Calculated properties

According to DFT-LDA, trigonal copper gallium sulfide CuGaS2 in P3m1 has a density of states within about 0.2 eV of the Fermi energy of 0.136 states/eV per atom.
According to PBE+rVV10L, MnFe5Sn2Ge2 in Cm (+1% uniaxial strain along [100]) has a density of states within about 0.2 eV of the Fermi energy of 0.535 states/eV per atom, a spin polarization near the Fermi level of -4.19 % and a largest atomic spin magnetic moment of 2.189 μ_B.
According to WC, CoCu in P-6m2 (-0.8% biaxial strain in the (11-20) plane) has a density of states within about 0.2 eV of the Fermi energy of 0.919 states/eV per atom, a Fermi-surface average of vF of 3.445 10⁵ m/s, a spin polarization near the Fermi level of -64.14 % and a largest atomic spin magnetic moment of 1.625 μ_B.
At the PW91 level, trigonal VSiC2 in P3m1 shows a density of states within about 0.2 eV of the Fermi energy of 0.434 states/eV per atom.
At the GGA-PBE level, rhombohedral TaWIr3Cu intermetallic in R3m shows a density of states within about 0.2 eV of the Fermi energy of 0.851 states/eV per atom.
According to r²SCAN, rhombohedral ordered Hf0.6Zr0.4N in R-3m has a density of states within about 0.2 eV of the Fermi energy of 0.323 states/eV per atom.
According to GGA-PBE, monoclinic CSi7 in Cm ((001)-plane biaxial strain: +1.5%) has a density of states within about 0.2 eV of the Fermi energy of 0.052 states/eV per atom.
According to r²SCAN, rock-salt CdTe in Fm-3m has a density of states within about 0.2 eV of the Fermi energy of 0.343 states/eV per atom and a Fermi-surface average of vF of 5.022 10⁵ m/s.
Experiment gives PdFe (P4/mmm) an ordered moment of 3.01 μB (for Fe, extrapolated from room temperature to 0 K, by neutron diffraction). According to r²SCAN, monoclinic PdFe intermetallic in C2/m has a density of states within about 0.2 eV of the Fermi energy of 0.594 states/eV per atom, a Fermi-surface average of vF of 4.225 10⁵ m/s, a spin polarization near the Fermi level of -59.49 % and a largest atomic spin magnetic moment of 3.145 μ_B.
According to GGA-PBEsol, InTe in Fm-3m (-1.2% biaxial strain in the (001) plane) has a density of states within about 0.2 eV of the Fermi energy of 0.441 states/eV per atom, a Fermi-surface average of vF of 10.32 10⁵ m/s, an E(ε) − E(0) of 2.922 meV/atom and a half-trace of the in-plane stress tensor (compression negative) of -1.288 GPa.
According to r²SCAN, tetragonal Au2Cu2InSn intermetallic in I4mm (shear strain of +1.12% between the [110] and [001] directions) has a density of states within about 0.2 eV of the Fermi energy of 0.289 states/eV per atom, an E(ε) − E(0) of 0.243 meV/atom and a shear stress σs of 0.415 GPa.
Experimentally, unstrained SrFeO2 (P4/mmm) has an ordered moment of 3.6 μB (for Fe, 10 K, neutron powder diffraction). At the GGA-PBE level, tetragonal strontium iron oxide SrFeO2 in P4/mmm ((001)-plane biaxial strain: +0.8%) shows a density of states within about 0.2 eV of the Fermi energy of 0.485 states/eV per atom, a Fermi-surface average of vF of 3.424 10⁵ m/s, a spin polarization near the Fermi level of -64.89 % and a largest atomic spin magnetic moment of 2.772 μ_B.
When unstrained MnSi (B20, P213) is measured, the ordered moment is 0.4 μB (for Mn, approximate, low-temperature helical phase). According to GGA-PBEsol, B20 MnSi ([110] axis strained uniaxially by -2.4%) has a density of states within about 0.2 eV of the Fermi energy of 0.702 states/eV per atom, a spin polarization near the Fermi level of -33.37 %, a largest atomic spin magnetic moment of 0.954 μ_B, an E(ε) − E(0) of 8.013 meV/atom and an axial stress under uniaxial loading (tensile positive) of -9.468 GPa.
At the r2SCAN+SOC level, InLa in Pm-3m (on the lattice of ThLa) shows a density of states within about 0.2 eV of the Fermi energy of 0.560 states/eV per atom and a Fermi-surface average of vF of 4.230 10⁵ m/s.
According to PBE+SOC, hexagonal tungsten nitride WN in P63mc has a density of states within about 0.2 eV of the Fermi energy of 0.690 states/eV per atom and a Fermi-surface average of vF of 3.645 10⁵ m/s.
At the GGA-PBE level, cubic hafnium niobium nitride HfNb3N4 in Pm-3m shows a density of states within about 0.2 eV of the Fermi energy of 0.456 states/eV per atom.
At the DFT-LDA level, trigonal Pb4C3Ge in P3m1 shows a density of states within about 0.2 eV of the Fermi energy of 0.320 states/eV per atom.
According to DFT-LDA, cubic Li2NiIn intermetallic in F-43m has a density of states within about 0.2 eV of the Fermi energy of 0.446 states/eV per atom and a Fermi-surface average of vF of 6.990 10⁵ m/s.
At the GGA-PBE level, CuNi2Sn in Fm-3m shows a density of states within about 0.2 eV of the Fermi energy of 0.560 states/eV per atom and a Fermi-surface average of vF of 6.088 10⁵ m/s.
At the WC level, orthorhombic RuRhAl intermetallic in Pmmm shows a density of states within about 0.2 eV of the Fermi energy of 1.273 states/eV per atom, a Fermi-surface average of vF of 3.004 10⁵ m/s, a spin polarization near the Fermi level of -2.73 % and a largest atomic spin magnetic moment of 0.346 μ_B.
At the r2SCAN+SOC level, alpha-W2C in P-3m1 shows a density of states within about 0.2 eV of the Fermi energy of 0.463 states/eV per atom, a Fermi-surface average of vF of 6.842 10⁵ m/s and a total energy with respect to the Pbcn structure of 78.97 meV/atom.
According to r²SCAN, hexagonal hafnium molybdenum nitride HfMoN2 in P-6m2 has a density of states within about 0.2 eV of the Fermi energy of 0.416 states/eV per atom and a Fermi-surface average of vF of 4.756 10⁵ m/s.
At the SCAN level, tetragonal lanthanum iron aluminum oxide La2FeAlO6 in P4/mmm shows a density of states within about 0.2 eV of the Fermi energy of 0.132 states/eV per atom and a spin polarization near the Fermi level of -44.35 %.
According to GGA-PBE, orthorhombic PtNiGeSi in Pmn21 ((100)-plane biaxial strain: +1.6%) has a density of states within about 0.2 eV of the Fermi energy of 0.318 states/eV per atom, an E(ε) − E(0) of 4.205 meV/atom and a half-trace of the in-plane stress tensor (compression negative) of 2.849 GPa.
According to optB88-vdW, monoclinic Li2H2PCl in Pm (remark: doubtful) has a density of states within about 0.2 eV of the Fermi energy of 0.056 states/eV per atom.
At the GGA-PBEsol level, NaWO3 in Pm-3m (remark: doubtful) shows a density of states within about 0.2 eV of the Fermi energy of 0.196 states/eV per atom.
According to GGA-PBE, NiHgZn2 in P4/mmm has a density of states within about 0.2 eV of the Fermi energy of 0.364 states/eV per atom.
At the GGA-PBE level, orthorhombic platinum palladium silicide PtPdSi2 in Pmc21 shows a density of states within about 0.2 eV of the Fermi energy of 0.249 states/eV per atom.
According to GGA-PBE, C11b WSi2 (-3.6% (001) biaxial strain, out-of-plane dimension fixed) has a density of states within about 0.2 eV of the Fermi energy of 0.102 states/eV per atom, an E(ε) − E(0) of 65.90 meV/atom and a half-trace of the in-plane stress tensor (compression negative) of -23.37 GPa.
Experiment gives Ni0.5Pt0.5 (alloy, Fm-3m) an ordered moment of 0.28 μB (for Ni, magnetic diffuse neutron scattering). At the PW91 level, rhombohedral NiPt intermetallic in R-3m shows a density of states within about 0.2 eV of the Fermi energy of 1.529 states/eV per atom, a Fermi-surface average of vF of 3.003 10⁵ m/s, a spin polarization near the Fermi level of -63.20 % and a largest atomic spin magnetic moment of 0.801 μ_B.
At the GGA-PBE level, hexagonal FeBC in P63mc ((11-20)-plane biaxial strain: +0.5%) shows a density of states within about 0.2 eV of the Fermi energy of 0.412 states/eV per atom, a spin polarization near the Fermi level of -27.04 %, a largest atomic spin magnetic moment of 2.553 μ_B, an E(ε) − E(0) of 0.429 meV/atom and a half-trace of the in-plane stress tensor (compression negative) of 2.167 GPa.
According to PW91, rock-salt YSb (at 4.5 gigapascals) has a density of states within about 0.2 eV of the Fermi energy of 0.144 states/eV per atom.